| crystal | symmetry | system | method | remark | result | experimental value |
|---|---|---|---|---|---|---|
| Si₅C₄Ge | R3m | under an applied pressure of 5 GPa | GFN1-xTB (tight binding) | - | average volume per atom 13.1 A^3/atom | - |
| Pb₂BiTaO₆ | Fm3̄m | - | DFT (r2SCAN) | - | formation energy -1.75 eV atom⁻¹ | - |
| 2H-tungsten diselenide | - | (0001)-plane biaxial strain: +4.5% | PBE+D3(BJ) | - | strain energy Es 52.86 meV per atom; mean in-plane normal stress in the tension-positive convention 8.893 GPa | - |
| Au₃PTe₄ | I4̄2m | - | HSEsol | - | calculated energy band gap 0.00 eV | - |
| HfZrSiGeO₈ | I4̄m2 | +3.6% biaxial strain in (001), no Poisson relaxation | HSE06@PBE | - | calculated minimum direct band gap 6.126 eV | - |
| B20 MnSi | P213 | -1% biaxial strain in the (001) plane | DFT (LDA) | - | magnetization M 0.37 Bohr magnetons per atom | unstrained MnSi (P213): saturation moment per atom 0.2 μB (magnetization measurement) |
| GeSiO₄ | Cmmm | - | GW (G0W0@LDA) | - | calculated minimum direct band gap 5.501 eV | - |
| InGaSeS | P3m1 | under an applied pressure of 4 GPa | PBE+D3(BJ) | - | average volume per atom 23.0 A^3/atom | - |
| B1 rubidium fluoride | - | - | PET-OMat-S (machine-learned potential) | - | average volume per atom 23.6 A^3/atom | volume 22.43 Å³/atom (diffraction) |
| yttrium niobate | Pmn2₁ | - | DFT (PBEsol) | - | average volume per atom 12.5 A^3/atom | YNbO4 (C2/c): volume 12.22 Å³/atom (diffraction) |
| SnSiO4 | C2221 | -1% biaxial strain in the (001) plane | DFT (PBEsol) | - | strain energy Es 0.417 meV per atom; mean in-plane normal stress in the tension-positive convention -0.211 GPa | - |
| Na2MnCoO3 | P212121 | - | PBE+U | - | largest on-site spin moment 4.490 Bohr magnetons | - |
| MnIrB2P2 | P1 | at 2 GPa | DFT (PBEsol) | doubtful: the cells may differ in a second way, such as a distortion that only some of them made, so their differences needn't come from the stated change | average DOS within approximately ±0.2 eV of the Fermi level 0.151 states/eV per atom | - |
| vanadium disulfide | - | freestanding sheet | DFT (LDA) | doubtful | magnetization M 0.00 Bohr magnetons per atom | - |
| Ho₃Ni₆Si₂ | Im3̄m | - | DFT (PBE) | - | formation energy -0.67 eV atom⁻¹ | - |
| hexagonal chromium disilicide | - | +1% [0001] uniaxial strain | DFT (PBEsol) | - | mean transverse normal strain -0.216 % | - |
| Hg4CdSeTe4 | R3m | - | revPBE+D3(BJ) | - | average volume per atom 33.7 A^3/atom | - |
| YAlBN₃ | P3m1 | - | DFT (r2SCAN) | - | average volume per atom 11.3 A^3/atom | - |
| ZnSnO3 | R32 | -2.4% biaxial strain in the (0001) plane | PET-OMAD-S (machine-learned potential) | - | strain energy Es 13.00 meV per atom; mean in-plane normal stress in the tension-positive convention -7.684 GPa | - |
| Sn₂InTaO₆ | P4/mmm | - | PET-OMat-S (machine-learned potential) | - | average volume per atom 14.0 A^3/atom | - |
| SrPbO3 | Cmcm | - | SevenNet-0 (machine-learned potential) | - | formation energy -1.76 eV atom⁻¹ | SrPbO3 (Pnma): formation enthalpy -949.4 kJ/mol, or -1.968 eV/atom (powder, 298.15 K, isoperibol solution calorimetry in 6M HCl) |
| SnPt₃SSe₇ | P3m1 | (0001)-plane biaxial strain: +0.8% | PBE+D3(BJ) | - | average volume per atom 20.9 A^3/atom | - |
| antiperovskite Co₃GaN | - | fixed Cr₃GaN cell | PET-OMat-S (machine-learned potential) | - | Voigt–Reuss–Hill shear modulus 74.19 GPa; VRH Young's modulus 189.6 GPa; elastic stiffness c11 265.0 GPa; elastic stiffness c12 80.47 GPa; elastic stiffness c44 64.09 GPa; VRH Poisson's ratio 0.278 | - |
| zirconium nitride | Fm3̄m | fixed TiN cell | DFT (PBEsol) | without LO-TO splitting | highest-frequency Γ mode without LO–TO splitting 742 1/cm | - |